NaNCO (R3m) (+0.8% uniaxial strain along [0001]) was studied in DFT (LDA), where its energy difference ΔE with respect to the unstrained lattice equals 0.221 meV per atom and its stress along the uniaxial loading direction (positive for tension) equals 0.736 GPa.
Within PBE+D3(BJ), ordered Sn₀.₅Si₀.₅O₂ (F222) (biaxial ε∥ = -3%, (001) plane) is found to have an electron effective mass m* of 0.61 m₀.
Within MACE-MPA-0 (machine-learned potential), AlIn₂O₆Sc (P4/mmm) is found to have a mean atomic volume of 12.0 Å3/atom.
Within DFT-PBEsol, CrMoB4 (P-6m2) (on the lattice of WMoB4) is found to have an electronic DOS in a window of about ±0.4 eV centered on the Fermi energy of 0.387 states/eV per atom.
InO₃Sc (R3c) was studied in MACE-MPA-0 (machine-learned potential) (remark: without LO-TO splitting), where its maximum zone-center phonon frequency (no LO-TO splitting) equals 606 cm-1.
pyrite-type PtBi2 (Pa-3) was studied in DFT-PBEsol, where its νH equals 0.357, its longitudinal wave velocity of the polycrystalline aggregate equals 3.189 km s⁻¹, its shear sound speed (polycrystalline) equals 1.505 km s⁻¹ and its elastic-constant Debye temperature TD equals 171.8 K. In the lab, PtBi2 (Pa-3) shows a Debye temperature of 199 K (cubic beta phase, single crystal, calorimetric, relaxation calorimetry).
Within MACE-MPA-0 (machine-learned potential), Cr₂N₅Ti₃ (C2/m) (remark: without LO-TO splitting) is found to have a maximum zone-center phonon frequency (no LO-TO splitting) of 490 cm-1.
D022 Ni₃Ta (I4/mmm) was studied in DFT-PBE, where its computed bandgap equals 0.00 eV.